- ZnHg$_{2}$S$_{2}$Se (Cmc2$_{1}$): HSE density 6.769 g/cm³, mean distance to the nearest neighbour 2.441 Å, lattice constant a 12.32 Å, lattice constant b 7.168 Å, lattice constant c 6.777 Å, mean distance from the Zn site to its 4 nearest neighbours 2.413 Å
- Lu$_{4}$Co$_{2}$NiZn (R$\bar{3}$m): SevenNet-l3i5 (machine-learned potential) (remark: without LO-TO splitting) highest zone-center phonon frequency 148 cm-1
- tricalcium divanadate (Ca$_{3}$V$_{2}$O$_{8}$) (C2/m), -0.75% [010] uniaxial strain: GW (G0W0 from r2SCAN) calculated band gap 5.83 eV; vs measured: unstrained Ca3V2O8 (R3c): band gap 3.55 eV (powder, UV-vis diffuse reflectance)
- CrBiS$_{2}$ (R$\bar{3}$m): GGA-PBEsol density of states within about 0.4 eV of the Fermi level 0.244 states/eV per atom, largest spin moment on one atom 2.673 μB
- B2 PdAl (Pm$\bar{3}$m), +1.6% (001) biaxial strain: HSE density of states within about 0.2 eV of the Fermi level 0.261 states/eV per atom, mean Fermi velocity 12.69 10⁵ m/s
- AuSnCo6In4 (P3m1): MACE-MPA-0 (machine-learned potential) formation energy 0.20 eV/atom
- Ni5Te8 (C2/m): DFT-LDA calculated band gap 0.00 eV
- Ta2NbGe2 (P4/mbm): rev-vdW-DF2 (remark: doubtful: it includes the strain energy of another functional's geometry) formation energy -0.22 eV/atom
- Rb$_{2}$LiAuH$_{6}$ (I4/mmm), -0.5% [100] uniaxial strain: HSE calculated band gap 3.61 eV
- Pt$_{3}$Al$_{4}$ (R$\bar{3}$m): GGA-PBEsol formation energy -0.95 eV/atom
- strontium hexafluoroaurate(V) (SrAu$_{2}$F$_{12}$) (P$\bar{4}$m2): HSE06+D3 calculated band gap 4.00 eV
- CaAgGa$_{3}$ (I4mm), at the lattice parameters of BaAgGa$_{3}$: GGA-PBEsol mean distance to the nearest neighbour 2.777 Å, mean distance from the Ca site to its 16 nearest neighbours 3.491 Å
- ScNbInC (P-3m1): r²SCAN density of states within about 0.2 eV of the Fermi level 0.385 states/eV per atom, shear modulus (Hill average) 79.60 GPa, Young's modulus (Hill average) 196.1 GPa, elastic constant C11 234.9 GPa, elastic constant C12 68.82 GPa, elastic constant C13 65.98 GPa
- delta-MoN (P63mc), at 15 GPa: GGA-PBEsol volume 9.5 Å³/atom; vs measured: MoN (P63mc) at ambient pressure: volume 10.01 Å³/atom (diffraction)
- Si$_{3}$GeC$_{6}$ (Cm): r²SCAN shortest distance from Si to its first shell of neighbours 1.875 Å, longest distance from Si to its first shell of neighbours 1.947 Å
- Pb$_{2}$ScBiSn$_{2}$O$_{9}$ (Cmmm), at the lattice parameters of Ba$_{2}$ScBiSn$_{2}$O$_{9}$: GGA-PBEsol median energy of the optical transitions 5.201 eV
- NbSi (P6$_{3}$/mmc): optB88-vdW density of states within about 0.4 eV of the Fermi level 0.624 states/eV per atom
- carbon ditelluride (CTe$_{2}$) (Pbcn): rVV10 volume 33.7 Å³/atom
- CsTlTaCl$_{6}$ (P3m1), +3% (0001) biaxial strain: r2SCAN-L density of states within about 0.2 eV of the Fermi level 1.208 states/eV per atom, energy relative to the unstrained cell 4.685 meV/atom, mean in-plane stress, positive in tension 1.077 GPa
- MgAg$_{2}$SiTeSe$_{3}$ (Cc): PET-OMAD-S (machine-learned potential) formation energy -0.27 eV/atom
- Cd$_{6}$OTe$_{5}$ (P3m1): GGA-PBEsol volume 31.1 Å³/atom
- C9H8BrNO2 (P-1), at 8 GPa: r2SCAN+D3(BJ) calculated smallest direct gap 1.452 eV
- PbSn$_{4}$HgSe$_{6}$ (P2/m): PET-OMat-S (machine-learned potential) shear modulus (Hill average) 12.17 GPa, Young's modulus (Hill average) 33.57 GPa, Poisson's ratio (Hill average) 0.379, longitudinal speed of sound in a polycrystal 3.036 km/s, transverse speed of sound in a polycrystal 1.339 km/s, elastic Debye temperature 148.8 K
- Sr2Zn4Ga3Sn (P-4m2): HSE calculated band gap 0.00 eV